First-principles data

| crystal | space group | system | experimental value | method | cell volume per atom [Å³/atom] |
|---|---|---|---|---|---|
| potassium silver phosphide K2AgP | Cmcm | - | volume = 28.14 Å³/atom (diffraction) | PBE | 29.0 |
| NiOsSi | F-43m | - | - | r²SCAN | 13.5 |
| Gd4GeO4 | I4/m | - | - | r²SCAN | 18.4 |
| BN | P-6m2 | - | BN (F-43m): volume = 5.91 Å³/atom (diffraction) | r2SCAN+rVV10 | 8.8 |
| AgSmB4O8 | P21212 | - | - | r²SCAN | 11.4 |
| W-Cu-Al compound W2CuAl2 | I4/mmm | - | - | r²SCAN | 14.7 |
| LiF | P63/mmc | - | LiF (Fm-3m): volume = 8.17 Å³/atom (diffraction) | r²SCAN | 9.3 |
| thallium tetrachlorozincate | I-42m | - | - | r²SCAN | 29.5 |
| magnesium hexafluorozirconate | R-3 | - | - | r2SCAN+rVV10 | 13.7 |
| hafnium titanium nitride HfTi2N2 | Immm | - | - | r²SCAN | 12.3 |
| KSb4F13 | I4/m | - | volume = 16.42 Å³/atom (diffraction) | r2SCAN+rVV10 | 15.2 |
| ruthenium molybdenum chloride RuMoCl6 | R3 | - | - | r2SCAN+U | 24.9 |
| NaHg | P63/mmc | - | NaHg (Cmcm): volume = 25.26 Å³/atom (diffraction) | r²SCAN | 26.7 |
| lanthanum rhodium telluride La5RhTe4 | R-3m | - | - | r²SCAN | 33.2 |
| thallium praseodymium telluride TlPrTe2 | R-3m | - | - | r²SCAN | 37.3 |
| CeCo3B2 | P6/mmm | - | volume = 11.23 Å³/atom (diffraction) | PBE | 11.1 |
| arsenic oxytrifluoride | R3m | - | - | r2SCAN+D4 | 13.4 |
| gallium zirconium sulfide Ga2ZrS4 | P3m1 | - | - | r2SCAN+rVV10 | 22.4 |
| lithium magnesium nitride LiMgN2 | P63/mmc | - | - | r²SCAN | 8.8 |
| lithium scandium uranium nitride Li7Sc2U2N8 | I4/mmm | - | - | r²SCAN | 13.5 |
| Fe9Co7 | Pm-3m | - | - | r²SCAN | 11.4 |
| chromium fluoride Cr3F7 | P-1 | - | - | r2SCAN+U | 15.7 |
| lithium calcium fluoride LiCaF3 | Pnma | without spin polarization | - | PBE | 13.2 |
| calcium gadolinium arsenide Ca2GdAs2 | R-3m | - | - | r²SCAN | 32.2 |
| calcium hexaborate | P1 | - | - | r²SCAN | 7.7 |
| Cs3CuO3 | Imm2 | - | - | r²SCAN | 26.7 |
| Li-Os-Ir compound Li4OsIr | P63/mmc | - | - | r²SCAN | 14.5 |
| V3SeCl7 | P3m1 | - | - | r2SCAN+U+rVV10 | 22.7 |
| Li2MnVF6 | R3 | - | - | r2SCAN+U | 11.3 |
| potassium gallium tin sulfide KGaSn2S6 | P1 | - | - | r2SCAN+rVV10 | 26.0 |
| Na3BiZnS4 | R3m | - | - | r²SCAN | 22.0 |
| calcium magnesium oxide | R-3m | - | - | r2SCAN+rVV10 | 11.4 |